Computed values

Within r2SCAN, SrSnV2O8 [P-3m1] (remark: doubtful: the cell's symmetry or starting geometry may have kept it from a lower structure) is found to have a computed minimum direct band gap of 3.736 eV.

Within HSE06, AgCuO4Sc2 [C2/m, No. 12] is found to have a computed bandgap energy of 3.64 eV.

Within HSE06, Ag2S8SnY2Zr [C2/m, No. 12] is found to have a volume of 23.8 Å³ per atom.

magnesium telluride [I4/m, No. 87] was studied in SevenNet-l3i5 (machine-learned potential), where its single-crystal elastic constant C44 equals 5.80 GPa, its polycrystalline Poisson's ratio ν (Hill average) equals 0.365, its v_L (polycrystal) equals 3.351 km/s, its transverse elastic wave velocity in the polycrystal equals 1.546 km/s and its Debye temperature Θ_D from the average sound velocity equals 163.1 K.

trinickel tetrasulfide [Fd-3m, No. 227] (at 12 GPa) was studied in MACE-MPA-0 (machine-learned potential), where its volume equals 14.0 Å³ per atom. As measured, Ni3S4 (Fd-3m) at ambient pressure has a volume of 15.10 Å³/atom (diffraction).

ordered Mg0.875Zn0.125 [P-6m2, No. 187] (+1% uniaxial strain along [1-100]) was studied in HSE12s (remark: doubtful), where its density of electronic states g(E) within roughly 0.2 eV on either side of the Fermi level equals 0.321 states/eV per atom.

Nb2Ni5Pd5 [Pmmm, No. 47] was studied in PBEsol, where its volume equals 13.2 Å³ per atom.

Within SevenNet-l3i5 (machine-learned potential), ordered BaRu2As1.5P0.5 [Amm2, No. 38] is found to have an incompressibility of 73 GPa.